Mg₃Zn₄S₅Se₂ (R3m)
functional: rev-vdW-DF2
remark: doubtful: it includes the strain energy of another functional's geometry
heat of formation: -1.04 eV atom⁻¹

Fe2Co (P-3m1), +1.5% biaxial strain in the (0001) plane
functional: PET-OMat-S (machine-learned potential)
remark: without LO-TO splitting
highest-frequency Γ mode without LO–TO splitting: 275 1/cm

rhombohedral potassium niobium oxide, ε_[1-100] = -0.75%, uniaxial
functional: GGA-PBEsol
remark: without LO-TO splitting
highest-frequency Γ mode without LO–TO splitting: 577 1/cm
experimental value: unstrained KNbO3 (R3m): highest zone-centre phonon = 600 cm⁻¹ (A1(TO) frequency)

In₃GaSbAs₃ (Amm2)
functional: ωB97X
remark: doubtful: the run may have ended in a false, metastable or unconverged electronic or spin state
computed direct gap E_g,dir: 4.051 eV

Pd₂Au₃In₃ (P-62m)
functional: GGA-PBEsol
remark: without LO-TO splitting
highest-frequency Γ mode without LO–TO splitting: 192 1/cm

MgCdO2 (R-3m)
functional: r2SCAN+D4
remark: without LO-TO splitting
highest-frequency Γ mode without LO–TO splitting: 522 1/cm

La₃In₂Ga (P-3m1), ε_[11-20] = +1.5%, uniaxial
functional: mBEEF
computed E_g: 0.00 eV

In₂GeSTe₂ (P3m1)
functional: SevenNet-0 (machine-learned potential)
heat of formation: -0.26 eV atom⁻¹

Mg2Cd2Te3S (Pm)
functional: GGA-PBEsol
B_0: 21 GPa

SrMgAl₄ (P6/mmm)
functional: r2SCAN+SOC
volume: 22.4 Å³/atom

RbCd₄P₂As (P4/mmm)
functional: r2SCAN+SOC
computed E_g: 0.66 eV

fluorite-type cobalt disilicide (Fm-3m), applied [110]–[001] shear of +4.5%
functional: GGA-PBEsol
density of states N(E) averaged over approximately E_F ± 0.2 eV: 0.349 states/eV per atom
average Fermi velocity: 7.247 10⁵ m/s
total energy per atom referenced to zero strain: 7.906 meV atom⁻¹
shear stress: 4.308 GPa